First-principles data

1. Nb4AuSiC2 (P-6m2, #187): PBEsol lowest ω_opt(Γ) (< 0 if imaginary) 81.72 cm^-1
2. MoRuNi, (010) film, about 8 Å thick (on the ordered crystal's own axes), with Ir for the outermost Ni: HISS theoretical band gap 0.0 eV
3. iron digermanide (I4/mcm, #140), Zn substitutional on Ge, site fraction 1/16: r²SCAN mean density of states in a window of roughly ±0.4 eV centred on EF 0.406 states/eV per atom, spin polarization ratio near the Fermi energy -10.50 %, net spin magnetic moment per cell 13.67 Bohr magnetons, largest local spin magnetic moment μ_spin 2.064 Bohr magnetons
4. barium calcium tin antimonide BaCaSnSb2 (C2, #5): PBEsol theoretical density 5.619 g/cm³, mean nearest-neighbour distance 3.196 Å, mean nearest-neighbour (NN) distance of barium for a coordination number of 8 3.496 Å, mean nearest-neighbour (NN) distance of calcium for a coordination number of 8 3.435 Å
5. CsKS (Pnma): optB88-vdW (remark: doubtful) harmonic average of the effective mass of holes over crystal directions 1.654 m0
6. intermetallic CrIrCo2 (Cmcm, #63), (001) surface, t_film = 8.0 Å: r²SCAN (remark: doubtful) WF 4.9 eV
7. copper indium diselenide (I-42m, #121): r²SCAN elastic stiffness c33 32.69 GPa, elastic stiffness c44 7.65 GPa, VRH Poisson's ratio 0.302 [experimental value: CuInSe2 (I-42d): Poisson's ratio 0.35 (polycrystal, 295 K, from pulse-echo speeds of sound)]
8. magnesium silver aluminum sulfide Mg2AgAlS4 (I-42m, #121), (100) surface, t_film = 14.2 Å: PBEsol IP 6.3 eV
9. SnPo (F-43m, #216), (110) surface, t_film = 5.1 Å: PBEsol CBM depth below vacuum 3.7 eV
10. niobium telluride NbTe5 (Cmcm, #63), Hf substitutional on Nb, site fraction 1/6: optB88-vdW (remark: doubtful: it includes the strain energy of another functional's geometry) substitution energy -1.5 eV
11. intermetallic Fe4Co (Fmmm, #69): BEEF-vdW (remark: doubtful: it includes the strain energy of another functional's geometry) formation energy from the elements 0.0 eV per atom
12. Zn6S5Se (P31m), (10-10) surface, 17.2 Å film: HSE06 theoretical band gap 3.4 eV
13. K4InBr4Cl (I4/m, #87): HSE06 mixing energy relative to K4InBr5 and K4InCl5 in the I4/m structure 4.253 meV atom⁻¹
14. cesium rubidium calcium chloride CsRbCaCl4, thin film exposing the (100) face, approx. thickness 8 Å, Sr instead of the outermost Ca: HSE06 IP 7.0 eV
15. Pt2Pd4GeSi2 (P1, #1): LDA mean density of states in a window of roughly ±0.4 eV centred on EF 0.226 states/eV per atom
16. TaIrO4 (C2/m), neutral Ta vacancy, 48-atom cell, from the pure elements: LDA (remark: doubtful: it includes the strain energy of another functional's geometry) ΔEf 10.1 eV
17. ruthenium antimonide RuSb (Pnma, #62), (010) surface, t_film = 7.6 Å: r²SCAN specific surface energy 1.6 J/m2
18. intermetallic Zr2AuAg (P4/mmm, #123): r²SCAN mean density of states in a window of roughly ±0.2 eV centred on EF 1.089 states/eV per atom, mean Fermi velocity ⟨vF⟩ 4.539 10⁵ m/s
19. CuInBrI3 (P1), Se substituting for I (site 3 of 3), 1 in 15: HSE06 cell parameter a 6.458 Å, lattice constant b 6.597 Å, lattice constant c 7.300 Å, mean dopant-site bond length (CN = 2) 2.416 Å, atomic volume change ΔΩ/Ω0 -1.321 %
20. InMnVF6 (P312): PBEsol lowest ω_opt(Γ) (< 0 if imaginary) -586.6 cm^-1
21. chromium manganese zinc fluoride Cr2MnZnF8 (C2/m, #12), (100) surface, t_film = 6.8 Å: r²SCAN (remark: not the ground state) mean nearest-neighbour distance 1.962 Å, geometric slab thickness excluding atomic radii 5.570 Å, minimum nearest-neighbour distance 1.904 Å
22. SrYBS4 (P21/m): HSE06 theoretical largest energy gap near the Fermi level 2.634 eV, theoretical energy of the lowest unoccupied state relative to the highest occupied state 2.634 eV
23. intermetallic Sr2Ca2Zn3 (R-3m, #166), neutral Zn-site vacancy (11-fold site), 28-atom supercell: vdW-DF-C09 mean density of states in a window of roughly ±0.4 eV centred on EF 0.737 states/eV per atom
24. Ti2CrCo (P4/mmm), neutral Ti-on-Co antisite, 32-atom cell: r²SCAN+rVV10 mean density of states in a window of roughly ±0.4 eV centred on EF 0.937 states/eV per atom
25. Sc3SiN (P4/mbm, #127): PBEsol mean density of states in a window of roughly ±0.2 eV centred on EF 0.759 states/eV per atom, VRH shear modulus G 78.35 GPa, Young's modulus (Voigt–Reuss–Hill average) 194.8 GPa, elastic stiffness c11 233.6 GPa, elastic stiffness c12 76.83 GPa, elastic stiffness c13 74.54 GPa
26. La2Ni2GeSi (P-6m2, #187), (11-20) surface, t_film = 4.1 Å: r²SCAN specific surface energy 1.3 J/m2
27. ZrNbMo2Cr4C4 (I4mm, #107): LDA mean density of states in a window of roughly ±0.4 eV centred on EF 0.652 states/eV per atom
28. antiperovskite Sr3SnO, Si substitutional on Sn, site fraction 1/7: HISS theoretical largest energy gap near the Fermi level 0.344 eV, theoretical energy of the lowest unoccupied state relative to the highest occupied state 0.344 eV
29. Hf3Sc3Mn2Ru4 (I4/mmm): vdW-DF2 net magnetization 0.2 μB/atom
30. ZnCd4Se2S3 (C2): MN12-SX theoretical band gap 1.8 eV
31. magnesium mercury zinc sulfide Mg2HgZn5S8 (P3m1, #156), neutral Zn-site vacancy (site 3 of 5), 64-atom cell, chemical potentials of the pure elements: MACE-MPA-0 (machine-learned potential) ΔEf 3.6 eV
32. intermetallic Ru3Rh3Co2 (R-3m, #166): SevenNet-l3i5 (machine-learned potential) lowest ω_opt(Γ) (< 0 if imaginary) 44.71 cm^-1